Calculated properties

B4 MgO(101̄0) slab, 8.6 Å slab; PBEsol; surface energy: 1.40 J m⁻² [expt.: MgO (Fm-3m): surface energy = 1.2 J/m² (298 K)]
Hg(112̄0) slab in No. 191, 11.2 Å slab; PBEsol; D(E) averaged from about 0.2 eV below to about 0.2 eV above EF: 0.190 states/eV per atom
LiFeP(100) slab in No. 129, 3.6 Å slab; PBEsol (remark: doubtful); D(E) averaged from about 0.2 eV below to about 0.2 eV above EF: 1.025 states/eV per atom
InGaSeTe, neutral Se vacancy in a sheet, 36-atom cell, from the pure elements; r2SCAN+rVV10; energy of formation: 3.57 eV
MgO₂(112̄0) slab in No. 166, 7.9 Å slab; PBEsol; average nearest-neighbour interatomic distance: 1.660 Å; extent of the slab's atomic coordinates along the surface normal: 6.243 Å; minimum atomic pair distance r_min: 1.472 Å
fluorite-type PtAl₂ in No. 225; r2SCAN (remark: doubtful: it includes the strain energy of another functional's geometry); enthalpy of formation: -0.95 eV atom⁻¹ [expt.: formation enthalpy = -252 kJ/mol (quoted from the de Boer and Pretorius compilations)]
ZrSi₂(001) slab in No. 70, 6.7 Å slab; PBEsol; WF: 3.57 eV [expt.: ZrSi2 (Cmcm): work function = 3.95 eV]
BaSi₂(112̄0) slab in No. 191, 8.1 Å slab; PBE; WF: 3.17 eV
NbW(010) slab in No. 65, 6.8 Å slab; SevenNet-0 (machine-learned potential); surface energy: 3.12 J m⁻²
CuAl₂ in No. 139, Pt_Cu, 1-in-9 replacement; PBE+D3(BJ); D(E) averaged from about 0.4 eV below to about 0.4 eV above EF: 0.345 states/eV per atom
Ga₄Sb₃P in No. 215; PET-MAD-S 1.6 (machine-learned potential); transverse sound velocity vt of the polycrystalline aggregate: 2.469 km/s; Debye temperature derived from elastic moduli: 273.7 K
YMn₆Sn₂Si₂Ge₂ in No. 191; MACE-MPA-0 (machine-learned potential); incompressibility: 116 GPa
CdTiCl₆ in No. 5; LDA (remark: doubtful); CBM effective mass: 2.22 m₀
CaMg₃H₈ in No. 71; r2SCAN; GH: 26.42 GPa; polycrystalline Young's modulus (Hill): 66.97 GPa; frequency of the highest optical mode at Γ in the computed cell: 1491 cm⁻¹; energy relative to the composition-weighted average of MgH₂ and CaH₂ in their P42/mnm forms: 17.62 meV/atom; polycrystalline Poisson's ratio ν (Hill average): 0.267; aggregate compressional wave velocity VP: 7.493 km/s
NbWSe₄ in No. 187; rev-vdW-DF2; D(E) averaged from about 0.4 eV below to about 0.4 eV above EF: 0.430 states/eV per atom
Ga3PAs2 in Imm2, (100) surface, 7.9 Å film; HSE03; calculated band-gap energy: 1.56 eV
CsSbO₃ in No. 221; BLYP; cell volume per atom: 15.8 Å3/atom
YZnAsO in No. 129; PBE; enthalpy of formation: -1.83 eV atom⁻¹
TiAg in No. 129, Cᵢ (q = 0), 32-atom simulation cell; r2SCAN; D(E) averaged from about 0.4 eV below to about 0.4 eV above EF: 0.497 states/eV per atom
delafossite CuScO₂(101̄0) slab in No. 166, 4.6 Å slab; PBEsol; WF: 4.38 eV
YScSi₂O₇ in No. 5; MACE-MPA-0 (machine-learned potential); enthalpy of formation: -3.37 eV atom⁻¹
AgAl₆ in No. 12, Mg_Ag, 1-in-4 replacement; LDA (remark: doubtful); D(E) averaged from about 0.4 eV below to about 0.4 eV above EF: 0.382 states/eV per atom
Cu2WS4 in P-42m, sheet, 1 layer; optB88-vdW; conduction band minimum below the vacuum level: 4.31 eV
Tl₂O, V_O (q = 0) in a sheet, oxygen-rich, 36 atoms/cell; PBEsol (remark: doubtful); energy of formation: 2.11 eV
Cd2SeTe in P3m1; PBEsol; cell volume per atom: 31.2 Å3/atom
beta-AlF₃, Si_Al (site 1 of 2), 1-in-6 replacement; LDA; total spin magnetic moment of the cell: 0.963 μB; max. atomic spin moment ms: 0.745 μB
BaSrTi₂O₆ in No. 99, V_O (q = 0) (site 1 of 4), 30-atom simulation cell; PBE; mean outward relaxation of the nearest neighbours around the defect: 0.135 Å; largest host-atom relaxation distance: 0.158 Å
PtPdZn₂(001) slab in No. 63, 6.1 Å slab; PBE; WF: 4.59 eV
TaWTe4 in P-6m2, neutral Te interstitial, 24-atom cell, from the pure elements; rev-vdW-DF2; energy of formation: 2.56 eV
MnFeTi₂O₆ in No. 146, Cu_Mn, 1-in-4 replacement; PBEsol; substitutional energy: 1.21 eV
VSnSe₄ in No. 10; r2SCAN+D3(BJ); cell volume per atom: 23.3 Å3/atom
rock-salt CaTe in Fm-3m, (110) surface, 6.7 Å film; PBEsol; conduction band minimum below the vacuum level: 3.02 eV [expt.: CaTe (Fm-3m): electron affinity = 3.53 eV (temperature dependence of conductivity and thermionic emission)]